Simulation summary

Compound & Symmetry & System & measured & Method & Remark & Result \\
\hline
In2Al3As3Sb2 & Imm2 & neutral As vacancy (site 1 of 3), 50-atom cell & - & PBEsol & - & calculated HOMO-LUMO gap 0.000 eV \\
(100)-oriented CrRu$_{3}$ surface & Imm2, no. 44 & film 4.0 angstroms in thickness & - & r2SCAN & doubtful: a missing or small moment may come from starting with too little spin, or none & film thickness t from the outermost nuclear positions 2.492 Å; min. internuclear distance 2.042 Å \\
CaPdO3 & Cmcm & - & - & revTPSS & - & calculated widest gap in the density of states around E$_{F}$ 0.885 eV; calculated HOMO-LUMO gap 0.885 eV \\
Pd$_{5}$SnTe$_{2}$ & - & neutral palladium vacancy defect ($\mathrm{Vac_{Pd}}$) (10-fold site) in a sheet, 32-atom cell, μ$_{i}$ = μ$_{i}$(pure element) & - & r2SCAN & - & formation energy E$_{f}$ 1.27 eV \\
In$_{6}$AlP$_{3}$As$_{4}$ & Cm, no. 8 & neutral phosphorus vacancy defect ($\mathrm{Vac_{P}}$) (site 2 of 3), 42-atom cell, μ$_{i}$ = μ$_{i}$(pure element) & - & MACE-MPA-0 (machine-learned potential) & - & formation energy E$_{f}$ 0.26 eV \\
(010)-oriented ScBi$_{2}$S$_{4}$Cl surface & C2/m, no. 12 & film 3.9 angstroms in thickness & - & HISS & - & calculated energy band gap 3.63 eV \\
(11$\bar{2}$0)-oriented GaB$_{2}$P$_{2}$Sb surface & P3m1, no. 156 & film 9.0 angstroms in thickness & - & HSEsol & doubtful: it includes the strain energy of another functional's geometry & surface energy per unit area 0.94 J/m2 \\
TaNbO5 & Cm & - & - & HSE06 & - & Debye temperature Θ$_{D}$ from the average sound velocity 301.1 K \\
(110)-oriented protactinium(IV) chloride surface & I4$_{1}$/amd, no. 141 & film 8.8 angstroms in thickness & - & PBEsol & - & surface energy per unit area 0.23 J/m2 \\
Fe2AlB2 & Cmmm & - & volume = 9.28 Å³/atom (diffraction) & PBEsol & - & mean atomic volume 9.0 Å³ per atom \\
(100)-oriented Ca$_{6}$AuAg surface & I4/mmm, no. 139 & film 13.0 angstroms in thickness & - & optB88-vdW & - & average DOS within approximately ±0.2 eV of the Fermi level 0.945 states/eV per atom \\
silicon(IV) oxide & P2$_{1}$2$_{1}$2$_{1}$, no. 19 & - & SiO2 (phase not stated): formation enthalpy = -911 kJ/mol & GAM & - & formation energy from the elements -2.64 eV atom⁻¹ \\